First-principles data

Crystal & Symmetry & System & Theory & Plasma frequency ω$_p$ of the free electrons [eV] & lab value \\
\hline
tetragonal InY$_2$Te$_6$ & I4/mmm & - & r²SCAN, from the optical spectrum & 5.76 & - \\
NbAsS & Immm & - & r²SCAN, from the optical spectrum & 3.36 & - \\
Lu4PbC2Sb & P-6m2 & wavelength: 633, thickness: 10 & r²SCAN+rVV10, from the optical spectrum & 4.57 & - \\
1T'-TaTe$_2$ & - & - & r²SCAN+rVV10, from the optical spectrum & 2.30 & plasma energy = 2.83 eV (in the basal plane, 300 K, ab-plane reflectance) \\
tetragonal Al$_8$Ca$_3$Li & P$\bar{4}$m2 & - & r²SCAN, from the optical spectrum & 5.73 & - \\
orthorhombic ReO$_2$F & Imma & wavelength: 633, thickness: 10 & r²SCAN, from the optical spectrum & 5.17 & - \\
hexagonal PbPd & P6$_3$/mmc & - & r²SCAN, from the optical spectrum & 7.20 & - \\
trigonal SnGaSr & P3m1 & - & r²SCAN, from the optical spectrum & 3.64 & - \\
Pt3ZnAl5 & I-4m2 & - & r²SCAN+rVV10, from the optical spectrum & 7.23 & - \\
hexagonal ScYSe$_2$ & P6$_3$/mmc & - & r²SCAN, from the optical spectrum & 3.20 & - \\
tetragonal Th$_5$SbTe$_4$ & I4/m & - & r²SCAN, from the optical spectrum & 5.03 & - \\
cubic perovskite NbBaO$_3$ & Pm$\bar{3}$m & - & r²SCAN+rVV10, from the optical spectrum & 4.71 & - \\
hexagonal Al$_3$Ag$_2$Ca & P6/mmm & - & r²SCAN, from the optical spectrum & 5.46 & - \\
tetragonal ThPSe & P4/nmm & - & r²SCAN+rVV10, from the optical spectrum & 4.87 & - \\
tetragonal MgPo$_6$Te$_2$ & P4/nmm & - & r²SCAN, from the optical spectrum & 7.33 & - \\
tetragonal InCaSe$_2$ & P4/nmm & - & r²SCAN+rVV10, from the optical spectrum & 4.29 & - \\
orthorhombic ZrI$_2$Cl & Cmcm & - & r²SCAN+rVV10, from the optical spectrum & 2.31 & - \\
hexagonal MoTaSn$_2$S$_4$ & P$\bar{6}$m2 & - & r²SCAN, from the optical spectrum & 4.75 & - \\
orthorhombic ZrHf$_2$N & Cmmm & - & r²SCAN, from the optical spectrum & 3.74 & - \\
NbS3 & P21/m & wavelength: 633, thickness: 10 & r²SCAN, from the optical spectrum & 4.03 & - \\
K3Cd16 & P4/nnc & wavelength: 800, thickness: 10 & r²SCAN, from the optical spectrum & 5.81 & - \\
trigonal GaNiNa$_3$Si & P$\bar{3}$m1 & - & r²SCAN+rVV10, from the optical spectrum & 4.47 & - \\
rhombohedral AlPdO$_2$ & R$\bar{3}$m & - & r²SCAN, from the optical spectrum & 4.05 & - \\
trigonal Cu$_2$H & P$\bar{3}$m1 & - & r²SCAN, from the optical spectrum & 6.77 & - \\
Ba3SrPd2 & P-3m1 & wavelength: 633, thickness: 200 & PBEsol, from the optical spectrum & 1.92 & - \\
monoclinic YCI & C2/m & - & r²SCAN, from the optical spectrum & 2.92 & - \\
CaNiZn2 & Cmcm & - & r²SCAN, from the optical spectrum & 4.84 & - \\
Sr6PdPt & P312 & wavelength: 633, thickness: 10 & PBE, from the optical spectrum & 1.76 & - \\
tetragonal Th$_2$SbN$_2$ & I4/mmm & - & r²SCAN+rVV10, from the optical spectrum & 3.89 & - \\
rhombohedral NiS & R3m & - & r²SCAN, from the optical spectrum & 2.68 & - \\
Pt3CuAl8 & Pm-3m & - & r²SCAN, from the optical spectrum & 7.17 & - \\
YMgPd2 & Fm-3m & wavelength: 633, thickness: 10 & PBEsol, from the optical spectrum & 6.19 & - \\